Simulation summary

vdW-DF-cx run on ordered Ta0.5Nb0.5S0.5Se1.5 [P3m1, No. 156], Sb(Ta) defect, 1/4 substitution (remark: doubtful: it includes the strain energy of another functional's geometry) finished: substitutional energy = 3.58 eV
PET-MAD-S 1.6 (machine-learned potential) run on (10-10) ordered Zr0.5Ti0.5 surface [P-3m1, No. 164], d_slab = 7.9 Å finished: specific surface energy = 1.86 J/m²
r²SCAN+rVV10 run on PbTiO3 [Amm2, No. 38] finished: volume = 12.4 Å³ per atom [measured: PbTiO3 (P4mm): volume = 12.62 Å³/atom (298 K, diffraction)]
PBE0@PBE run on ordered Sn0.5Ge0.5Se0.25S0.75, two-dimensional crystal (remark: doubtful) finished: E_vac − E_VBM = 5.35 eV
DFT (PBEsol) run on RbCuBr3 [Pbcn], (010) surface, 6.1 Å film (remark: not the ground state) finished: magnetic moment = 0.19 Bohr magnetons per atom
DFT (LDA) run on CuSn4 [Ccce, No. 68] (remark: doubtful: it includes the strain energy of another functional's geometry) finished: heat of formation = -0.02 eV per atom
DFT (PBEsol) run on (100) LuNi2B2C surface [I4/mmm, No. 139], d_slab = 5.2 Å finished: density of states within about 0.2 eV of the Fermi energy = 0.565 states/eV per atom
DFT (LDA) run on GeAsSe, Al(Ge) defect (site 2 of 2) in a sheet, 1/8 substitution (remark: doubtful: it includes the strain energy of another functional's geometry) finished: substitutional energy = -0.09 eV
MACE-MPA-0 (machine-learned potential) run on CeTiS2 [R-3m, No. 166] finished: elastic stiffness c44 = 76.24 GPa, VRH Poisson's ratio = 0.279, longitudinal acoustic velocity (polycrystalline average) = 4.943 km s⁻¹, aggregate shear-wave velocity VS = 2.735 km s⁻¹, θD from elastic constants = 341.9 K
DFT (r2SCAN) run on (100) Sc2Ni2Sn surface [P4/mbm, No. 127], d_slab = 7.0 Å (remark: doubtful: it includes the strain energy of another functional's geometry) finished: specific surface energy = 1.59 J/m²
PET-OMat-S (machine-learned potential) run on Ta4N4Se3S [I4mm] finished: volume = 13.9 Å³ per atom
DFT (PBE) run on TiMo5Co4Si6 [Amm2] finished: density of states within about 0.4 eV of the Fermi energy = 0.661 states/eV per atom, Ti3Co2Si3–Mo3Co2Si3 mixing energy (Cmcm endmembers as reference) = -27.23 meV/atom
PW91 run on ZrWC2, slab cut parallel to the (11-20) plane, approximately 9 Å thick, indexed in the unit cell of the ordered structure finished: WF = 3.85 eV
r²SCAN+D3(BJ) run on Td-WTe2, two-dimensional crystal, 2-layer stack finished: cleaving energy = 0.43 J/m²
DFT (PBE) run on Na3BiO4 [I-42m], (100) surface, 13.1 Å film finished: CBM depth below vacuum = 5.13 eV
PBE+D3 run on delta-GaSe [P63mc], neutral Ga vacancy (site 3 of 4), 48-atom cell (remark: doubtful) finished: total magnetization of the cell = 0.046 μ_B, largest local spin magnetic moment μ_spin = 0.004 μ_B
DFT (PBEsol) run on wurtzite ZnSe [P63mc], (10-10) surface, 10.5 Å film finished: CBM depth below vacuum = 4.15 eV [measured: ZnSe (F-43m): electron affinity = 4.09 eV (300 K)]
DFT (PBE) run on ordered W0.5Mo1.5N [Imm2, No. 44] finished: density of states within about 0.2 eV of the Fermi energy = 0.553 states/eV per atom
r²SCAN+rVV10 run on CuNi2I6 [C2/m, No. 12], two-dimensional crystal, 1L (remark: not the ground state; doubtful: it includes the strain energy of another functional's geometry) finished: cleaving energy = 0.24 J/m²
DFT (LDA) run on HfNbTi2O8 [Pmmm, No. 47], V(O)^0 defect (next to 2 Nb and 1 Ti), calculated in a cell of 36 atoms finished: density of states within about 0.4 eV of the Fermi energy = 0.298 states/eV per atom
PET-OMat-S (machine-learned potential) run on Cs2PbSnICl5 [Pmmm, No. 47] finished: highest zone-center phonon frequency of the computed cell = 227.3 cm-1
DFT (r2SCAN) run on LiMg4B3N6 [Im-3m, No. 229] finished: volume = 10.4 Å³ per atom
r²SCAN+rVV10 run on NbWCSi [Pmm2] finished: density of states within about 0.4 eV of the Fermi energy = 0.413 states/eV per atom
DFT (PBE) run on Al5InP3As3 [P1, No. 1] finished: theoretical density = 3.411 g/cm^3, mean nearest-neighbour (NN) spacing = 2.423 Å, a-axis lattice constant = 6.962 Å, b lattice parameter = 6.962 Å, c-axis length = 6.971 Å, average distance between Al and its 4 nearest neighbours = 2.441 Å
PET-OMat-S (machine-learned potential) run on Ta3CN2 [Cm, No. 8], Ti(Ta) defect (6-fold site), 1/18 substitution finished: substitutional energy = -0.35 eV
DFT (PBEsol) run on ordered Ge0.25Sn0.25Si0.5O2 [P3, No. 143] (remark: doubtful: it includes the strain energy of another functional's geometry) finished: heat of formation = -2.10 eV per atom
SevenNet-0 (machine-learned potential) run on BaGa5 [P6/mmm, No. 191] finished: volume = 23.3 Å³ per atom
DFT (r2SCAN) run on SnGe2N4 [Imma, No. 74], C(N) defect (next to 3 Ge and 1 Sn), 1/16 substitution (remark: doubtful: it includes the strain energy of another functional's geometry) finished: substitutional energy = 2.97 eV
rev-vdW-DF2 run on GeSb2Te4 [R3m, No. 160], Al(Ge) defect, 1/4 substitution finished: substitutional energy = -0.26 eV
DFT (LDA) run on (11-20) TaWN2 surface [P3m1, No. 156], d_slab = 7.5 Å finished: specific surface energy = 1.68 J/m²
DFT (PBEsol) run on SiO2 [P1, No. 1], B(Si) defect (site 2 of 4), 1/8 substitution finished: substitutional energy = 4.31 eV
DFT (PBEsol) run on (100) Si3GeSn2 surface [Imm2, No. 44], 6.2 Å thick hydrogen-passivated film finished: CBM depth below vacuum = 3.61 eV